DFT results

Task: estimate the r2SCAN result for Ca2Pt3 [Cmce, orthorhombic].
Answer: DOS(E_F) 0.26 per eV per atom

Q: What does r2SCAN give for SrRhZn3 [P4/nmm, tetragonal]?
A: The unscreened Drude plasma energy is 4.23 eV, the lowest bare plasma energy over all polarisations is 4.05 eV, the energy of the lowest-lying plasmon is 11.74 eV, the −ε′/ε″ (633 nm) is 0.15, the percentage of solar radiation absorbed by an opaque slab is 43 % and the fraction of daylight transmitted by a 10-nm-thick film is 26 %.

Q: What does r2SCAN+U+rVV10 give for BiFe2Cl8 [C2/m, monoclinic]?
A: The distance to the convex hull is 119 meV per atom, the ρ is 3.34 g/cm³ and the ΔH_f (incl. SOC) is -0.974 eV atom⁻¹.

Q: What does r2SCAN give for BaPtIn2Ge [I4mm, tetragonal]?
A: The CIE L* is 80, the a* (CIELAB colour) is -3, the b* is 3 and the metric chroma C*_ab is 4.

Q: What does r2SCAN give for SmMgPt [P-62m, hexagonal]?
A: The resistivity–mean free path product along the worst axis is 21.5 ×10⁻¹⁶ Ω m².

Task: estimate the r2SCAN result for CaPdIrO6 [P-31c, trigonal].
Answer: distance to the convex hull 14 meV per atom, energy of cohesion 4.63 eV atom⁻¹, ρ 6.27 g/cm³ and ΔH_f (incl. SOC) -1.269 eV atom⁻¹

Task: estimate the r2SCAN+rVV10 shifted to the HSE06 gap result for Cd2O(OH)2 [P-3m1, trigonal].
Answer: calculated absorption threshold measured from the band-gap energy 0.16 eV, direct optical absorption onset E_onset at 10 μm⁻¹ 3.91 eV, optical absorption coefficient for vertical transitions at a wavelength of 589 nm 0.00 per μm and ideal solar cell efficiency for a 0.5 μm thick absorber with direct absorption only 13.1 %

Task: estimate the r2SCAN+rVV10 result for C4H10Cl4NbS2 [P2_1, monoclinic].
Answer: distance to the convex hull 35 meV per atom, energy of cohesion 3.97 eV atom⁻¹ and ρ 2.05 g/cm³

Task: estimate the r2SCAN+rVV10 shifted to the HSE06 gap result for CeTeCl [P4/nmm, tetragonal].
Answer: refractive index in the long-wavelength limit 2.79, ε_∞ 7.79, refractive index at a wavelength of 589 nm 3.04, long-wavelength refractive-index anisotropy 0.199, birefringence Δn at 589 nm 0.190 and direct optical absorption onset E_onset at 1 μm⁻¹ 1.37 eV

Q: What does r2SCAN+U+rVV10 give for Cs3TlMn2I8 [P-3m1, trigonal]?
A: The mean Bader effective charge Q_B of Cs is 0.86 e, the mean Bader effective charge Q_B of Tl is 0.57 e, the mean Bader effective charge Q_B of Mn is 1.16 e and the mean Bader effective charge Q_B of I is -0.68 e.

Q: What does r2SCAN give for CaMgSi (calcium magnesium silicide) [F-43m, cubic]?
A: The electron effective mass for density of states calculations is 0.96 m₀, the conduction-band effective DOS at 300 K is 2.4e+19 per cm³, the ΔE to next CB is 1.55 eV, the valence-band hole effective mass is 1.3 m₀, the hole DOS mass m_dh is 8.3 m₀ and the valence-band effective DOS at 300 K is 6e+20 per cm³.

Task: estimate the r2SCAN result for Sc3RuRh2Ge3 [Amm2, orthorhombic].
Answer: PDOS(E_F) of scandium 3d orbitals per eV per atom of Sc 0.38, PDOS(E_F) of ruthenium 4d orbitals per eV per atom of Ru 0.59, PDOS(E_F) of rhodium 4d orbitals per eV per atom of Rh 0.32, PDOS(E_F) of germanium 4s orbitals per eV per atom of Ge 0.015 and PDOS(E_F) of germanium 4p orbitals per eV per atom of Ge 0.24

Q: What does r2SCAN give for ScAgSn2 [P4/mmm, tetragonal]?
A: The CIE L* is 84, the a* (CIELAB colour) is -2, the b* is 6 and the metric chroma C*_ab is 6.

Task: estimate the r2SCAN result for Sc2FeGeC [P4/mmm, tetragonal].
Answer: resistivity–mean free path product along the worst axis 37.8 ×10⁻¹⁶ Ω m²

Task: estimate the r2SCAN result for HfIrCu4 [F-43m, cubic].
Answer: Re(ε) at 633 nm 4.6 and ε_2 at 633 nm 18

Q: What does r2SCAN give for Na7O2(PO4) [Ibam, orthorhombic]?
A: The hole effective mass along the a axis is 6.6 m₀ and the hole mass along the b-axis is 34 m₀.

Q: What does r2SCAN+rVV10 give for LaYTe2 [R-3m]?
A: The DOS(E_F) is 0.60 per eV per atom.

Task: estimate the r2SCAN result for Sc4SnO [C2/c, monoclinic].
Answer: mean Bader effective charge Q_B of Sc 0.86 e, mean Bader effective charge Q_B of Sn -1.88 e and mean Bader effective charge Q_B of O -1.56 e

Q: What does r2SCAN give for Tl2IrF6 [I4/mmm, tetragonal]?
A: The main component V_zz of the EFG tensor at Tl is 2.56 ×10²¹ V/m² and the η of the EFG at Tl is 0.00.

Task: estimate the r2SCAN+U result for Cs4Ag3CuF12 [Im-3m].
Answer: Cs 5p orbital occupancy per atom 6.0, E_F-referenced center of mass of the occupied Cs 5p partial DOS -6.11 eV, Ag 4d orbital occupancy per atom 9.5, E_F-referenced center of mass of the occupied Ag 4d partial DOS -2.42 eV, Cu 3d orbital occupancy per atom 8.8 and E_F-referenced center of mass of the occupied Cu 3d partial DOS -5.50 eV

Task: estimate the r2SCAN result for HfTiRh [P4/nmm, tetragonal].
Answer: PDOS(E_F) of hafnium 5d orbitals per eV per atom of Hf 0.44, PDOS(E_F) of titanium 3d orbitals per eV per atom of Ti 0.56 and PDOS(E_F) of rhodium 4d orbitals per eV per atom of Rh 0.36

Q: What does r2SCAN give for Sc2Nb3C4 [C2/m]?
A: The stiffness matrix element C11 is 387 GPa, the stiffness matrix element C12 is 113 GPa, the stiffness matrix element C13 is 111 GPa, the stiffness matrix element C22 is 442 GPa, the stiffness matrix element C23 is 84.4 GPa and the stiffness matrix element C33 is 360 GPa.

Task: estimate the r2SCAN result for K2Tl2PtO6 [C2/m, monoclinic].
Answer: hole mass along the b-axis 1.4 m₀, effective mass of holes at 4° to the a-axis 3.2 m₀ and hole mass 4° off the ab-plane normal 12 m₀

Task: estimate the r2SCAN+rVV10 result for Cu3PdBr8 [C2/m, monoclinic].
Answer: splitting between the top valence band and the next same-spin band 0.03 eV

Q: What does r2SCAN give for Sc2TiZn [P4/mmm]?
A: The largest spin magnetic moment in an atom-centered sphere is 1.21 μ_B.

Task: estimate the r2SCAN result for Zr6NiSb2 [P-62m, hexagonal].
Answer: volume-normalised absorption cross-section of a small spherical particle in water over 400–700 nm 15 μm²/μm³ and volume-normalised absorption cross-section of a small spherical particle in water over 700–1350 nm 4.8 μm²/μm³

Q: What does r2SCAN give for Zr4GaC2As [P-6m2]?
A: The volume-normalised absorption cross-section of a small spherical particle in water over 400–700 nm is 14 μm²/μm³ and the volume-normalised absorption cross-section of a small spherical particle in water over 700–1350 nm is 6.4 μm²/μm³.

Task: estimate the r2SCAN result for LaTiNbO6 [C2, monoclinic].
Answer: La 5d orbital occupancy per atom 1.0, band center ε_5d − E_VBM of occupied La states -2.54 eV, La 4f orbital occupancy per atom 0.2, band center ε_4f − E_VBM of occupied La states -1.56 eV, Ti 3d orbital occupancy per atom 1.9 and band center ε_3d − E_VBM of occupied Ti states -2.81 eV

Experiment gives C16H22Fe3N2O20P4 (P-1) a volume of 10.16 Å³/atom (295 K, diffraction).
Q: What does r2SCAN+rVV10 give for C16H22Fe3N2O20P4 [P-1, triclinic]?
A: The atomic volume is 10 A^3/atom.

Task: estimate the r2SCAN result for LaRhGeF [P4/nmm, tetragonal].
Answer: DOS(E_F) 0.53 per eV per atom

Q: What does r2SCAN give for Ca3Ta3MoN8 [R-3m, rhombohedral]?
A: The magnetic moment is 0.0 Bohr magnetons per atom.

Q: What does r2SCAN give for FeNiSn4 [P4/mcc, tetragonal]?
A: The shortest Fe–Fe distance is 2.70 Å, the shortest Ni–Ni distance is 2.70 Å and the Ni–Sn nearest-neighbor distance is 2.76 Å.